Calculated properties

| Compound | Symmetry | experimental value | Method | Remark | Magnetization M [μ_B/atom] |
|---|---|---|---|---|---|
| rutile iron(II) fluoride | - | FeF2 (amorphous): saturation moment per atom 1.3 μB (film, approximate; saturated at high field, below 21 K, magnetization) | PBE+D3 | D3 may have made this false; in its own antiferromagnetic order | 0.00 |
| Mn3Ta2O8 | I41/a | - | rev-vdW-DF2 | in its own antiferromagnetic order | 0.00 |
| α-dicobalt silicide | - | - | LAK | in its own antiferromagnetic order | 0.00 |
| L21 SnVFe2 | - | - | revPBE+D3 | in its own antiferromagnetic order | 0.00 |
| full-Heusler SnMnPd2 | - | saturation moment per atom 1.06 μB (L2_1) | B3LYP | - | 1.16 |
| MoI2 (molybdenum diiodide) | Cmce | - | PBE | it relaxed far from the starting structure | 0.00 |
| spinel cadmium chromium sulfide | Fd-3m | saturation moment per atom 0.8286 μB (single crystal, 4.5 K, SQUID magnetometry at 1 T) | PBE+U | - | 0.86 |
| LuNi2B2C (lutetium nickel borocarbide) | I4/mmm | - | PBEsol | - | 0.00 |
| YNi2B2C (yttrium nickel borocarbide) | I4/mmm | - | MS2 | - | 0.00 |
| spessartine (Al2Mn3Si3O12) | - | - | LDA | in its own antiferromagnetic order | 0.00 |
| L12 Rh3Th | - | - | HSEsol | - | 0.00 |
| CuFeSe2 (copper iron selenide) | P-42m | - | RPBE | in its own antiferromagnetic order | 0.00 |